| Crystal | Space group | System | measured | Method | Remark | Result |
|---|---|---|---|---|---|---|
| MgCdZn₄O₆ | P3m1, trigonal | +1.5% strain applied along the [11̄00] axis | - | DFT (PBE) | - | theoretical min. direct gap 0.367 eV |
| Zn₂SnGeO₆ | R3, rhombohedral | (0001) in-plane biaxial strain of +0.75% | - | HSE06@PBE | doubtful: the step to a band edge, which was taken from another method's bands, may not hold here | theoretical energy band gap 2.81 eV |
| Sn₂GeSi | P3m1, trigonal | - | - | DFT (PBEsol) | - | ΔH_f 0.10 eV per atom |
| InAlN₂ | P6̄m2, hexagonal | in the unit cell of GaAlN₂ | Al0.5In0.5N (alloy, wurtzite, P63mc): optical gap 2.56 eV (film, sputtered on sapphire, degenerate n-type 10^20-10^21 cm-3, Burstein-Moss shifted) | HSE06@PBE | - | theoretical energy band gap 2.92 eV |
| AlPO₄ | I4̄, tetragonal | (001) in-plane biaxial strain of -0.75% | - | r2SCAN meta-GGA | - | m_e* 0.56 m_e |
| LiAgTaNbO₆ | R3, rhombohedral | - | - | MACE-MPA-0 (machine-learned potential) | - | VRH shear modulus G 49.56 GPa; VRH Young's modulus 127.9 GPa; C11 180.5 GPa; C12 61.76 GPa; C13 63.07 GPa; C33 179.4 GPa |
| Ge₅Si | Imm2, orthorhombic | - | - | GFN1-xTB (tight binding) | - | V/N 23.9 Å^3/atom |
| TiIr₂NbO₈ | Cmmm, orthorhombic | - | - | DFT (PBE) | - | V/N 11.2 Å^3/atom |
| 2H-GaSb | - | - | GaSb (F-43m): density 5.61 g/cm³ (300 K) | DFT (PBE) | - | density 5.313 g/cm³; mean nearest-neighbor separation 2.686 Å; lattice parameter a 4.377 Å; lattice parameter c 7.215 Å; mean distance d_avg of the 4 nearest atoms from the Ga site 2.689 Å |
| SnAsSe₃ | - | two-dimensional crystal, uniaxial strain ε_yy = +2.4%, y in-plane and ⊥ shortest lattice vector | - | DFT (PBEsol) | - | E(ε) − E(0) 1.286 meV/atom; 2D uniaxial stress σ (positive in tension) 0.442 N/m |
| FeAl | Pm-3m | - | band gap 0 eV (metallic, no gap) | revPBE | - | theoretical energy band gap 0.00 eV |
| CuAu-ordered Ga2SbAs | P-4m2 | +1% biaxial strain in the (001) plane, other dimensions held | - | PET-OMat-S (machine-learned potential) | - | E(ε) − E(0) 1.920 meV/atom; avg. in-plane stress (+ = tension) 1.112 GPa |